Calculated properties

1. Mn3CrO8 (space group P2/m): r2SCAN+U density ρ 5.12 g/cm3, energy relative to the most stable decomposition products 8 meV per atom
2. Hg3AsSeBr (space group P3): HSE06 computed band gap 2.27 eV
3. Co2GaAl4 (space group C2/m): r2SCAN magnetization M 0.11 μB/atom
4. Cs2HfO3 (space group Cmcm): B3LYP magnetization M 0.00 μB/atom
5. Tl7V2O10 (space group P3): r2SCAN magnetization M 0.00 μB/atom
6. HfTc2Sb (space group Fm-3m): r2SCAN+rVV10 volume 16.6 Å³ per atom
7. Mg2Ni3O5 (space group R-3m): r2SCAN volume 9.1 Å³ per atom
8. LuWO4Cl (space group P-1): r2SCAN formation energy per atom -2.80 eV per atom
9. CaZn2P2 (space group P-3m1): HSE06 computed minimum vertical gap between the valence and conduction bands 1.88 eV, density ρ 4.01 g/cm3, energy relative to the most stable decomposition products -125 meV per atom
10. chalcopyrite CuInTe2: PBE density ρ 5.75 g/cm3, energy relative to the most stable decomposition products -40 meV per atom, cohesive energy 2.94 eV per atom, N(EF) 0.00 per eV per atom [expt.: density 6.1 g/cm³ (chalcopyrite), cohesive energy 2.78 eV per atom (mass spectrometry)]
11. Cu2MgSiS4 (space group Pmn21): r2SCAN magnetization M 0.00 μB/atom
12. NiS (space group P42/m): r2SCAN formation energy per atom -0.43 eV per atom [expt.: NiS (millerite, R3m): formation enthalpy -82 kJ/mol (298.15 K)]
13. NaLi2BN2 (space group P42/mnm): PBE formation energy per atom -0.68 eV per atom
14. WIr4Cu5 (space group P4/mmm): PBE magnetization M 0.00 μB/atom
15. Zn2V2O7 (space group P-31m): r2SCAN+rVV10 volume 14.0 Å³ per atom [expt.: Zn2V2O7 (C2/m): volume 12.71 Å³/atom (diffraction)]
16. Hg2AsI (space group Pmma): PBE+D3 computed band gap 0.26 eV
17. Y3AgSiS7 (space group P63): HSE06 magnetization M 0.00 μB/atom
18. Li3Ho3Bi4 (space group I-43d): PBE (remark: 4f moments left out) magnetization M 0.00 μB/atom
19. CsZrF5 (space group P4/mmm): r2SCAN magnetization M 0.00 μB/atom
20. Li3Ni2SbO6 (space group C2/m): r2SCAN volume 9.3 Å³ per atom [expt.: volume 9.40 Å³/atom (298 K, diffraction)]
21. Pr3O3I2Cl (space group C2/m): PBE (remark: 4f moments left out) magnetization M 0.00 μB/atom
22. Ca3Sn (space group Pm-3m): r2SCAN density ρ 3.18 g/cm3, cohesive energy 2.90 eV per atom, N(EF) 0.086 per eV per atom
23. Er6Sc2As7 (space group Fm-3m): r2SCAN (remark: 4f moments left out) magnetization M 0.00 μB/atom
24. KMoF6 (space group P42/mcm): r2SCAN+U (remark: the magnetic order is undecided) largest local moment 0.53 μB, μ0M 0.09 T, energy of the lowest non-ferromagnetic order relative to the ferromagnetic state 0.0 meV per magnetic atom